Computed values

Within DFT-PBEsol, ordered In0.2Al0.8Sb (#160) is found to have a reciprocal of the direction-averaged inverse hole effective mass of 0.158 m_0.
Within GFN1-xTB (tight binding), Mo2W2Se7Te (#156) (+1% isotropic strain within the (0001) plane) is found to have a reciprocal of the direction-averaged inverse hole effective mass of 0.663 m_0, a strain energy of 2.041 meV/atom and a mean in-plane stress σ_∥ (positive = tensile) of 1.657 GPa.
Within r²SCAN+rVV10, Cd3SeTe2 (Imm2) (+0.75% biaxial strain in the (010) plane) is found to have a reciprocal of the direction-averaged inverse hole effective mass of 0.213 m_0, a strain energy of 0.632 meV/atom and a mean in-plane stress σ_∥ (positive = tensile) of 0.513 GPa.
Within DFT (LDA), YMgKN2 (#115) is found to have a reciprocal of the direction-averaged inverse hole effective mass of 2.111 m_0, a VRH shear modulus G of 19.11 GPa, an E_VRH of 50.14 GPa, a C11 of 110.3 GPa and a C12 of 65.78 GPa.
Within PBE+D3(BJ), TiSn3S4Se4 (P3m1) (+1.5% biaxial strain in the (0001) plane, other dimensions held) (remark: doubtful: the gap is so narrow that the bands may be inverted) is found to have a reciprocal of the direction-averaged inverse hole effective mass of 1.175 m_0.
ScAl3N4 (C2/m) (on the lattice of GaAl3N4) was studied in GLLB-SC, where its reciprocal of the direction-averaged inverse hole effective mass equals 0.571 m_0.
TiMg2GeO6 (#146) (-2.4% biaxial (10-10) strain at constant perpendicular cell length) was studied in DFT-PBE, where its reciprocal of the direction-averaged inverse hole effective mass equals 1.637 m_0, its strain energy equals 15.36 meV/atom and its mean in-plane stress σ_∥ (positive = tensile) equals -10.03 GPa.
Within DFT-PBE, ordered Ge0.5Si0.5O2 (#20) (strained +2.4% in shear between [010] and [100]) (remark: doubtful) is found to have a reciprocal of the direction-averaged inverse hole effective mass of 2.683 m_0.
Within LAK, cubic perovskite cesium lead bromide (strained +1.5% in shear between [001] and [110]) is found to have a reciprocal of the direction-averaged inverse hole effective mass of 0.220 m_0, a strain energy of 0.126 meV/atom and a shear stress σ_s of 0.060 GPa. When unstrained CsPbBr3 (Pnma) is measured, the hole mass is 0.26 m_e (angle-resolved photoelectron spectroscopy).
Au3AgO2 (#166) (+1.5% isotropic strain within the (0001) plane) was studied in DFT-PBEsol, where its reciprocal of the direction-averaged inverse hole effective mass equals 0.299 m_0, its strain energy equals 1.313 meV/atom and its mean in-plane stress σ_∥ (positive = tensile) equals 0.767 GPa.
Zr2PbBaO6 (#25) (uniaxial strain ε = +3% along [001]) was studied in DFT-r2SCAN (remark: doubtful), where its reciprocal of the direction-averaged inverse hole effective mass equals 0.996 m_0.
Al5P2As3 (R3m) was studied in DFT-PBE, where its reciprocal of the direction-averaged inverse hole effective mass equals 0.282 m_0.